We ran GGA-PBEsol on ordered Sc0.5Ga0.5N (P3m1) and found that its min. optical phonon freq. at Γ (imag. as negative) is 145.9 cm^-1.
When Pb5STe4 (I4/mmm) (-0.75% biaxial strain in the (001) plane) is calculated with GFN1-xTB (tight binding), the E_strain is 2.554 meV per atom and the half-trace of the in-plane stress tensor (compression negative) is -1.946 GPa.
When CdI2-type MgI2 (P-3m1) (+1.6% biaxial strain in the (0001) plane) is calculated with PET-OMAD-S+D3(BJ) (machine-learned potential), the atomic volume is 31.6 Å^3/atom. As measured, unstrained MgI2 (P-3m1) has a volume of 34.18 Å³/atom (150 K, diffraction).
When Ru4PtNi3 (P4/mmm) is calculated with GGA-PBEsol, the mean density of states in a window of roughly ±0.2 eV centred on EF is 1.439 states/eV per atom.
When ordered Sc0.5Al0.5N (P4/mmm) (biaxial ε∥ = +0.8%, (100) plane) is calculated with GGA-PBEsol, the length of lattice vector c is 4.344 Å, the ρ is 4.132 g/cm3, the ⟨dNN⟩ is 2.150 Å, the shortest Sc–neighbor distance in the first coordination shell is 2.150 Å, the largest Sc–ligand distance in the first coordination shell is 2.172 Å and the out-of-plane strain ε⊥ for the (100) orientation is -0.312 %.
When HfSeS (P-3m1) (biaxial ε∥ = +3%, (0001) plane) is calculated with PET-MAD-S 1.6+D3(BJ) (machine-learned potential), the E_strain is 18.68 meV per atom and the half-trace of the in-plane stress tensor (compression negative) is 4.038 GPa.
We ran GGA-PBEsol on beta′-MoO3 (P21/c) (-1% biaxial strain in the (001) plane) and found that its length of lattice vector a is 7.182 Å, its lattice parameter b is 7.573 Å, its length of lattice vector c is 10.63 Å, its ρ is 4.464 g/cm3, its ⟨dNN⟩ is 1.770 Å and its shortest O–neighbor distance in the first coordination shell is 1.727 Å. Measurements on MoO3 (P21/c) find a = 7.425 Å (neutron powder diffraction, on the paper's own axes). Measurements on unstrained MoO3 (orthorhombic, Pnma) find a density of 4.692 g/cm³.
When ordered In0.5Al0.5N (Pmc21) (biaxial ε∥ = +2.4%, (001) plane) is calculated with r²SCAN, the atomic volume is 13.2 Å^3/atom.
When ordered InAs0.75P0.25 (P-43m) (biaxial ε∥ = +2.4%, (001) plane) is calculated with PBE+D3(BJ) (remark: doubtful: differences from other cells or methods may come from unequal k-meshes, smearings or other settings), the min. optical phonon freq. at Γ (imag. as negative) is 40.54 cm^-1.
We ran LDA+SOC on HfZrS2Se2 (P3m1) (-1.2% biaxial strain in the (0001) plane) and found that its atomic volume is 21.7 Å^3/atom.
We ran r²SCAN on LiBiGe2O6 (P4/mmm) (at 12 GPa) (remark: without LO-TO splitting) and found that its highest-frequency Γ mode without LO–TO splitting is 973 cm^-1.
We ran GGA-PBE on RuPtPdNi (Pmmm) (in the unit cell of FePtPdNi) and found that its mean density of states in a window of roughly ±0.2 eV centred on EF is 1.520 states/eV per atom and its highest spin magnetic moment among all atomic sites is 0.000 μ_B.
We ran PBEsol0 on InAl2As3 (P3m1) (biaxial ε∥ = -3%, (0001) plane) and found that its calculated band-gap energy is 2.04 eV.
When tetragonal HfO2 (P = 8 GPa) is calculated with r²SCAN, the calculated lowest direct bandgap is 4.927 eV. Measurements on HfO2 (phase not stated) at ambient pressure find a smallest direct gap of 5.9 eV.
We ran SCAN on YScAlN3 (C2/m) (P = 3 GPa) and found that its hole eff. mass (directional harmonic avg.) is 0.422 mₑ.
We ran HSE06@PBE on ordered AgTa0.5Nb0.5O3 (P4/m) and found that its calculated lowest direct bandgap is 3.298 eV.
When LaCuOSe (P4/nmm) (biaxial ε∥ = +2%, (001) plane) is calculated with GGA-PBE, the calculated lowest direct bandgap is 1.435 eV. In experiments on unstrained LaCuOSe (P4/nmm), the band gap is 2.8 eV (direct).
We ran GGA-PBEsol on Pt2AuAg (Pmm2) (on the lattice of Ni2AuAg) and found that its mean density of states in a window of roughly ±0.2 eV centred on EF is 0.460 states/eV per atom and its Fermi velocity averaged over the Fermi surface is 6.410 10⁵ m/s.
When an isolated sheet of ordered ZrSe1.5S0.5 (in-plane strain: -1.5%, biaxial) is calculated with MS2, the average electron effective mass is 0.37 mₑ.
We ran GGA-PBE on Al4As3Sb (R3m) and found that its hole eff. mass (directional harmonic avg.) is 0.246 mₑ.
When InN (biaxial ε∥ = -1.5%, (0001) plane) is calculated with GFN1-xTB (tight binding), the min. optical phonon freq. at Γ (imag. as negative) is 67.92 cm^-1.
When BaCaMnF6 (Aea2) is calculated with r²SCAN, the highest spin magnetic moment among all atomic sites is 4.610 μ_B.
We ran GGA-PBEsol on Nb3WC2 (Cm) (-1% uniaxial strain parallel to [001]) and found that its atomic volume is 13.3 Å^3/atom.
We ran GGA-PBEsol on SnGeSi (P-3m1) and found that its atomic volume is 25.4 Å^3/atom.
When Ru2CoNiSi8 (R3m) is calculated with r²SCAN (remark: doubtful: it includes the strain energy of another functional's geometry), the formation energy per atom is -0.34 eV per atom.
When TiFe3Co2 (Cmmm) (biaxially strained by -3% in the (010) plane, cell otherwise fixed) is calculated with EAM (force field), the E_strain is 30.44 meV per atom and the half-trace of the in-plane stress tensor (compression negative) is -14.51 GPa.
We ran r²SCAN on SrPd2BiP (I4mm) and found that its atomic volume is 21.9 Å^3/atom.
We ran B3LYP on Bi2FeAlO6 (R3) and found that its net magnetization is 0.50 μ_B/atom.
We ran GGA-PBEsol on Cd3GaN (Pm-3m) (in the unit cell of Zn3GaN) and found that its mean density of states in a window of roughly ±0.2 eV centred on EF is 0.409 states/eV per atom.
We ran rVV10 on ordered MoS1.5Se0.5 (P3m1) and found that its mean density of states in a window of roughly ±0.2 eV centred on EF is 0.438 states/eV per atom.
When LiAlCl2Br2 (Cm) is calculated with PBE+D3(BJ), the atomic volume is 22.7 Å^3/atom.
We ran B3LYP on CdCl2-type NiCl2 (R-3m) and found that its highest spin magnetic moment among all atomic sites is 1.585 μ_B. Experimentally, it has an ordered moment of 2.11 μB (CdCl2 type, for Ni).